DFT results

Compound & Symmetry & Case & measured & Method & Remark & Result \\
\hline
Mg2Zn3S2O3 & P1 & - & - & r2SCAN+D3(BJ)-ATM & - & mean electron effective mass 0.25 electron masses \\
ordered Sc$_{0.75}$In$_{0.25}$N & Pmmn & Mn-for-Sc substitution ($\mathrm{Mn_{Sc}}$) (site 2 of 3), substituted fraction x = 1/12 & - & PET-OMat-S (machine-learned potential) & - & substitution energy 4.00 eV \\
strontium tellurate & P2/c & - & - & GGA-PBEsol & - & mean electron effective mass 0.50 electron masses \\
Zr$_2$Ti$_3$Ge$_4$ (zirconium titanium germanide) & P2$_1$/c & (010)-oriented surface, 3.4-Å-thick slab & - & r²SCAN & - & mean distance to the nearest neighbour 2.596 Å; distance between the film's outermost nuclei 2.159 Å; shortest distance between two atoms 2.540 Å \\
Au-Cu-Al compound Au$_2$Cu$_3$Al$_2$ & - & (001) thin film, thickness ≈ 13 Å, indices referred to the ordered cell, In substituted for the outermost Al & - & BLYP & - & work function 3.75 eV \\
Na$_2$B$_2$Se$_7$ & P-1 & neutral Se monovacancy ($\mathrm{V_{Se}}$) (site 2 of 4), 44-atom supercell & - & DD-r2SCANH & - & theoretical widest gap near the Fermi level 2.687 eV; theoretical gap between filled and empty levels 2.687 eV \\
Mn-Pt-Cu-Al compound MnPtCuAl & F-43m & (110)-oriented surface, 8.5-Å-thick slab & - & r²SCAN & - & net magnetic moment 1.08 μB per atom \\
calcium dialuminate & C2/c & Ba-for-Ca substitution ($\mathrm{Ba_{Ca}}$), substituted fraction x = 1/4 & - & GGA-PBEsol & - & theoretical widest gap near the Fermi level 3.911 eV; theoretical gap between filled and empty levels 3.911 eV \\
ordered Hf$_{0.5}$Ti$_{0.5}$NiCuGa & P-4m2 & - & - & mBEEF & - & density of states within about 0.4 eV of the Fermi level 0.426 states/eV per atom \\
chalcopyrite Ga$_{0.5}$Al$_{0.5}$As & I-42d & (110)-oriented surface, 10.0-Å-thick slab & - & GW (G₀W₀@r2SCAN) & - & theoretical band gap 1.74 eV \\
GaAlSe$_3$ (gallium aluminum selenide) & - & Sn-for-Ga substitution ($\mathrm{Sn_{Ga}}$) in a sheet, substituted fraction x = 1/6 & - & GGA-PBEsol & - & net spin moment of the cell 1 μB; largest spin moment on one atom 0.119 μB \\
MoTlOCl4 & - & P substituting for O in a sheet, 1 in 4 & - & HSE & - & electron affinity 5.26 eV \\
BaRh$_2$Sb (barium rhodium antimonide) & R-3m & - & - & r2SCAN+rVV10+SOC & - & volume 24.3 Å³ per atom \\
HfPtSe$_3$Te & Cm & ultrathin sheet, 1-layer & - & r²SCAN & doubtful: it includes the strain energy of another functional's geometry & formation energy -0.83 eV per atom \\
Hf$_2$VS$_4$Te$_2$ & - & Cl-for-S substitution ($\mathrm{Cl_{S}}$) (next to 1 Hf and 2 V) in a sheet, substituted fraction x = 1/12 & - & r²SCAN & doubtful & work function 5.59 eV \\
BrN3Pb & #62 & - & - & HSE & - & theoretical band gap 3.74 eV \\
TaMoN & P4/nmm & Zr substituting for Mo, 1 in 8 & - & GGA-PBEsol & - & substitution energy 0.70 eV \\
SrPb2TeSe2 & Imm2 & - & - & GGA-PBEsol & - & bulk modulus 47 GPa \\
Y$_2$Nb$_{16}$C$_9$ (yttrium niobium carbide) & C2/m & two solute atoms near each other & - & r2SCAN+SOC & doubtful: it includes the strain energy of another functional's geometry & interaction energy of the pair (negative for attraction) -0.127 eV \\
MoPt6Ni5 & Immm & - & - & r²SCAN & - & net magnetic moment 0.34 μB per atom \\
2H-WSe2 & P63/mmc & - & volume 20.26 Å³/atom (diffraction) & rev-vdW-DF2 & - & volume 20.6 Å³ per atom \\
La-Pd-Bi compound LaPdBi$_2$ & C2/m & neutral Pd monovacancy ($\mathrm{V_{Pd}}$), 32-atom supercell & - & HSE & - & density of states within about 0.4 eV of the Fermi level 0.449 states/eV per atom \\
Au-In compound Au$_5$In & P4/mmm & - & - & v2-sregTM & - & density of states within about 0.4 eV of the Fermi level 0.332 states/eV per atom \\
rhombohedral barium bismuthate & - & Mg-for-Bi substitution ($\mathrm{Mg_{Bi}}$) (site 1 of 2), doped with 25% magnesium & - & r²SCAN & - & lattice constant a 5.989 Å; lattice constant c 14.70 Å; mean distance from the doped site to its 6 nearest neighbours 2.118 Å; change in volume per atom -8.150 % \\
ordered Hf$_{0.8}$Ti$_{0.2}$S$_2$ & P-3m1 & Nb-for-Ti substitution ($\mathrm{Nb_{Ti}}$), substituted fraction x = 1/4 & - & r2SCAN+D3(BJ) & - & lattice constant a 3.593 Å; lattice constant c 29.18 Å; mean distance from the doped site to its 6 nearest neighbours 2.497 Å; change in volume per atom 0.005 % \\
CuAl2-type AgIn$_2$ & - & Sr-for-In substitution ($\mathrm{Sr_{In}}$), substituted fraction x = 1/16 & - & r2SCAN+SOC & - & density of states within about 0.4 eV of the Fermi level 0.358 states/eV per atom \\
ordered Hg$_{0.125}$Zn$_{0.875}$S$_{0.5}$Te$_{0.5}$ & P3m1 & neutral Cu at an interstitial site ($\mathrm{Cu_{i}}$), 48 atoms per supercell, pure elements as reference & - & GGA-PBEsol & - & formation energy 1.04 eV \\
6H-zinc sulphide & P6$_3$mc & Ge-for-S substitution ($\mathrm{Ge_{S}}$) (site 1 of 3), substituted fraction x = 1/24 & - & DFT-LDA & doubtful: it includes the strain energy of another functional's geometry & substitution energy 4.27 eV \\
Fe-Co-Sn compound FeCo$_3$Sn$_4$ & Im-3m & - & - & GGA-PBEsol & - & formation energy 0.08 eV per atom \\
LiRuO3 & P21/m & (001) surface, 7.1 Å film & - & DFT-LDA & doubtful: it includes the strain energy of another functional's geometry & surface energy 1.11 J/m² \\
Pt-Ni-Cu compound PtNiCu$_3$ & Imm2 & (010)-oriented surface, 7.0-Å-thick slab & - & HSE & - & density of states within about 0.2 eV of the Fermi level 0.312 states/eV per atom \\
Ti$_3$WO$_8$ (titanium tungsten oxide) & P2 & - & - & vdW-DF-cx & doubtful: it includes the strain energy of another functional's geometry & energy of mixing from WO2 and TiO2 in the Pbcn structure 53.84 meV/atom \\